- monoclinic C2H8FN4O4P [Cc], under 1.5 GPa: DSH calculated energy gap 9.20 eV
- rhombohedral BaCu4As2 [R-3m], (0001) biaxial strain, ε = -0.8%: PET-OMat-S (machine-learned potential) atomic volume 18.0 Å³/atom [measured: unstrained BaCu4As2 (R-3m): volume = 18.09 Å³/atom (diffraction)]
- monoclinic Lu3ScGe4 [Cm], (010) biaxial strain, ε_∥ = +2%, ε_⊥ = 0: rev-vdW-DF2 average DOS within approximately ±0.2 eV of the Fermi level 0.466 states/eV per atom
- tetragonal UCoSb2 [P4/nmm]: DFT-LDA (remark: not the ground state) total magnetic moment per atom 0.38 μ_B/atom
- orthorhombic AsNO [I212121]: DD-r2SCANH calculated energy gap 5.24 eV
- rhombohedral CsCdN3O6 [R3]: GW (G0W0@PBE) calculated energy gap 5.08 eV
- FeNi3 [I4/mmm], on the lattice of FePd3: HSE06 hybrid DFT average DOS within approximately ±0.2 eV of the Fermi level 0.334 states/eV per atom, spin polarisation of the electronic states near the Fermi level -28.42 %, largest local spin magnetic moment μ_spin 3.584 μB [measured: unstrained FeNi3 (Cu3Au type, Pm-3m): ordered moment = 2.99 μB (for Fe, ordered state)]
- hexagonal VSn [P6/mmm], (10-10) biaxial strain, ε = -1%: SevenNet-l3i5 (machine-learned potential) atomic volume 19.7 Å³/atom
- trigonal GaAl2As3 [P3m1], (0001) biaxial strain, ε = +3.6%: HSE06 hybrid DFT atomic volume 24.1 Å³/atom
- tetragonal Nb8Rh [I4/mmm]: MACE-MPA-0 (machine-learned potential) (remark: without LO-TO splitting) maximum zone-center phonon frequency (no LO-TO splitting) 221 cm⁻¹
- Pb7SSe5Te [R3m], +3% uniaxial strain along [0001]: PET-OMat-S (machine-learned potential) atomic volume 30.6 Å³/atom
- rhombohedral Bi3SbTe6 [R-3m], 17% unlike-species pairs, R-3m ordering: MACE-MPA-0 (machine-learned potential) (remark: doubtful: it includes the strain energy of another functional's geometry) heat of formation -0.25 eV per atom